{"compound": "rutile (TiO2)", "method": "r²SCAN+rVV10", "theoretical band gap [eV]": 2.18, "experiment": "band gap = 3.05 eV (rutile)"}
{"compound": "InGa3P2As2", "space_group": "Cm", "system": "(010) surface plane, film thickness 6.0 Å", "method": "HSE06@PBE", "theoretical band gap [eV]": 0.93}
{"compound": "BaSrZrTiO6", "space_group": "I-4", "system": "(100) surface plane, film thickness 11.4 Å", "method": "GGA-PBEsol", "theoretical band gap [eV]": 2.87}
{"compound": "cuprite-type Ag2O", "system": "(111) surface plane, film thickness 8.1 Å", "method": "PBE+D3(BJ)", "theoretical band gap [eV]": 0.57, "experiment": "bulk Ag2O (Pn-3m): band gap = 1.2 eV (approximate value)"}
{"compound": "ordered Sn0.25Ge0.75O", "system": "atomically thin sheet", "method": "BLYP", "theoretical band gap [eV]": 2.58}
{"compound": "AlN", "system": "(110) film, about 11 Å thick, with B for the outermost Al", "method": "HSE", "theoretical band gap [eV]": 2.48}
{"compound": "Ga3AsP2", "space_group": "Cc", "method": "r²SCAN0", "theoretical band gap [eV]": 3.01}
{"compound": "ordered Cd0.5Zn0.5Te", "space_group": "P3m1", "method": "GGA-PBE", "theoretical band gap [eV]": 0.61}
{"compound": "SbTaSe4", "system": "atomically thin sheet", "method": "r²SCAN", "theoretical band gap [eV]": 0.00}
{"compound": "rutile MgF2", "method": "HSE06@PBE", "theoretical band gap [eV]": 9.34, "experiment": "optical gap = 11.8 eV (single crystal)"}
{"compound": "HfNBr", "space_group": "Pmmn", "system": "atomically thin sheet, 1 monolayer", "method": "PBE+D3(BJ)", "theoretical band gap [eV]": 2.13}
{"compound": "chalcopyrite AgGaSe2", "system": "(110) surface plane, film thickness 8.4 Å", "method": "HSE06@PBE", "theoretical band gap [eV]": 2.37, "experiment": "bulk AgGaSe2 (I-42d): band gap = 1.7 eV (optical absorption edge)"}